With GGA-PBEsol, we obtain for CdZnAsCl (space group R3m) (under an applied pressure of 0.5 GPa) an average volume per atom of 25 A^3/atom.
With MACE-MPA-0 (machine-learned potential), we obtain for the strontium lead phosphide SrPbP (space group P-6m2) an average volume per atom of 30 A^3/atom.
With GGA-PBEsol, we obtain for the copper titanium oxide CuTiO2 (space group R-3m) an average volume per atom of 11 A^3/atom.
With PET-OMat-S (machine-learned potential), we obtain for the Re-Ru compound ReRu (space group P3m1) (under biaxial strain of +3% in the (0001) plane) an average volume per atom of 15 A^3/atom.
Calculations on the potassium barium iodide KBaI3 (space group Pnma) with PET-OMat-S+D3(BJ) (machine-learned potential) yield an average volume per atom of 48 A^3/atom.
With r²SCAN, we obtain for ordered Mg0.5Zn0.5O (space group R3m) an average volume per atom of 12 A^3/atom.
With GGA-PBEsol, we obtain for the Ti-W compound TiW (space group Cmmm) (under uniaxial strain of -1.5% in the [010] direction) an average volume per atom of 16 A^3/atom.
Calculations on MgAl2CGe (space group P3m1) (under an applied pressure of 3 GPa) with r²SCAN yield an average volume per atom of 15 A^3/atom.
With PBE+U, we obtain for MnInFeO4 (space group Imma) an average volume per atom of 13 A^3/atom.
With GGA-PBE, we obtain for Zr3CN2 (space group Immm) (under uniaxial strain of +2% in the [001] direction) an average volume per atom of 13 A^3/atom.
With rev-vdW-DF2, we obtain for ordered W0.5Mo0.5O3 (space group P21/m) an average volume per atom of 13 A^3/atom.
Experiment gives GeO2 (P42/mnm) a volume of 9.21 Å³/atom (diffraction). With GGA-PBEsol, we obtain for β-cristobalite-type GeO2 (space group I-42d) an average volume per atom of 16 A^3/atom.